DFT results

| formula | space group | system | measured | functional | remark | result |
|---|---|---|---|---|---|---|
| TaW2MoN4 | P3m1 | neutral Mo-on-W antisite (site 1 of 2), 32-atom cell | - | DFT (PBE) | - | mean outward shift of the defect site's first shell of neighbours 0.017 Å; largest shift of a host atom 0.018 Å |
| CaLaAlO4 | I4mm | (100) surface plane, film thickness 9.3 Å | - | PBEsol+D3(BJ) | doubtful: it includes the strain energy of another functional's geometry | surface energy 1.84 J/m2 |
| Na3Ag3O2I2 | P-4m2 | neutral Ag vacancy (V_{Ag}) (10-fold site), supercell size: 30 atoms | - | DFT (PBEsol) | - | computed widest gap near the Fermi level 0.687 eV; computed gap between filled and empty levels 0.000 eV |
| HgZnSSe | R3m | (11-20) surface plane, film thickness 8.1 Å | - | DFT (PBEsol) | - | surface energy 0.30 J/m2 |
| In6N2As3Sb | P3m1 | neutral N vacancy (V_{N}) (site 2 of 2), supercell size: 36 atoms, reference: pure elements | - | SCAN | doubtful: it includes the strain energy of another functional's geometry | formation energy -0.62 eV |
| In2AlNAs2 | Imm2 | (100) surface plane, film thickness 5.8 Å | - | DFT (r2SCAN) | - | ionization energy 4.90 eV |
| zinc-blende indium monophosphide | F-43m | (110) surface plane, film thickness 12.5 Å | bulk InP (F-43m): band gap 1.41 eV | vdW-DF2 | - | computed smallest direct gap 1.142 eV |
| ZrNb2 | Fmmm | (010) surface plane, film thickness 9.9 Å | - | r²SCAN+SOC | doubtful | density of states at the Fermi level 1.476 states/eV per atom |
| PbSnSeTe | R3m | (11-20) surface, 4.4 Å film | - | DFT (LDA) | doubtful: it includes the strain energy of another functional's geometry | surface energy 0.32 J/m2 |
| InCr2FeO4Cl4 | - | two-dimensional structure | - | RPBE | not the ground state | largest spin moment on one atom 4.001 μB |
| ordered Sc0.5Ga0.5N | R-3m | (10-10) surface plane, film thickness 3.6 Å | - | DFT (PBEsol) | - | mean distance to the nearest neighbour 1.973 Å; distance between the film's outermost nuclei 2.459 Å; shortest distance between two atoms 1.935 Å |
| MnCo2 | P-3m1 | - | - | PET-OMat-S (machine-learned potential) | - | volume 10.2 Å³/atom |
| Co2PdNi3 | P3m1 | Zn replacing Ni (Zn_{Ni}) (site 1 of 3), doped with 16.7% zinc and biaxially strained by -3% in the (0001) plane | - | DFT (LDA) | - | density of states within about 0.4 eV of the Fermi level 1.167 states/eV per atom; spin polarisation near the Fermi level -54.43 %; net spin moment of the cell 9.512 μB; largest spin moment on one atom 1.683 μB |
| ordered CdCl1.5Br0.5 | P3m1 | O replacing Br (O_{Br}), 1 out of 4 | - | PBE+D3(BJ) | - | substitution energy 1.94 eV |
| Ni2AuSn | Fm-3m | (110) surface plane, film thickness 4.3 Å | - | DFT (PBE) | doubtful | density of states within about 0.2 eV of the Fermi level 0.633 states/eV per atom |
| TiMoIr3Co3 | Pm | - | - | DFT (PBEsol) | doubtful: it includes the strain energy of another functional's geometry | formation energy -0.37 eV/atom |
| zirconium(IV) carbide (ZrC) | - | (001)-oriented slab, thickness ≈ 9 Å, V substituted for the outermost Zr | - | revPBE | - | computed band gap 0.00 eV |
| NbWSe2Te2 | P-6m2 | - | - | DFT (LDA) | doubtful | density of states within about 0.4 eV of the Fermi level 0.493 states/eV per atom |
| stishovite (silicon(IV) oxide) | P4_2/mnm | - | optical gap 8.75 eV (single crystal, 290 K, optical absorption threshold) | DFT (PBE) | - | computed band gap 5.37 eV |
| SnPbGe2 | Pmm2 | - | - | DFT (PBEsol) | - | lattice constant a 4.287 Å; lattice constant b 4.414 Å; lattice constant c 6.353 Å |
| LaYRu6B4 | P6/mmm | - | - | DFT (PBE) | - | density of states within about 0.4 eV of the Fermi level 0.721 states/eV per atom; energy of mixing from LaRu3B2 and YRu3B2 in the P6/mmm structure 9.313 meV/atom |
| Li2Sc2Te3Se | R3m | - | - | revPBE | - | hole mass (harmonic mean over directions) 1.095 m_e |
| LiSbSe2 | - | S replacing Se (S_{Se}) (6-fold site) in a sheet, 1 out of 16 | - | PBE0@PBE | - | electron affinity 4.17 eV |
| FeB-type hafnium monosilicide | - | (100) surface plane, film thickness 3.4 Å | - | PET-MAD-S 1.6 (machine-learned potential) | - | surface energy 2.58 J/m2 |
| Sn3ZnO4 | Pmm2 | two-dimensional structure, thickness of 2 layers | - | PBE0@PBE | doubtful | ionization energy 4.79 eV |
| Al4BSb3As2 | Cm | - | - | DFT (PBEsol) | - | density 4.340 g/cm³; mean distance to the nearest neighbour 2.384 Å; lattice constant a 21.24 Å; lattice constant b 4.069 Å; lattice constant c 5.827 Å; β of the conventional cell 105.6 ° |
| ZrMoN2 | P-6m2 | (11-20) surface, 7.3 Å film | - | DFT (PBEsol) | - | density of states within about 0.2 eV of the Fermi level 0.610 states/eV per atom |
| ordered TiSi0.5Ge0.5 | P-6m2 | neutral Ge vacancy (V_{Ge}), supercell size: 36 atoms | - | DFT (PBEsol) | - | mean outward shift of the defect site's first shell of neighbours -0.148 Å; largest shift of a host atom 0.194 Å |
| CdI2-type MgBr2 | P-3m1 | - | band gap 8.2 eV | HSE06@PBE | - | computed smallest direct gap 5.553 eV |
| CoNiRu | Imm2 | (010) surface plane, film thickness 5.3 Å | - | DFT (LDA) | - | density of states within about 0.2 eV of the Fermi level 1.780 states/eV per atom |
| ZrTaC2 | P4/mmm | under -1.6% of biaxial strain in the (001) plane | - | DFT (PBE) | doubtful | density of states within about 0.4 eV of the Fermi level 0.252 states/eV per atom |
| SnSi5 | Imm2 | (010) surface, 5.9 Å film, hydrogen-capped | - | DFT (PBE) | - | ionization energy 4.35 eV |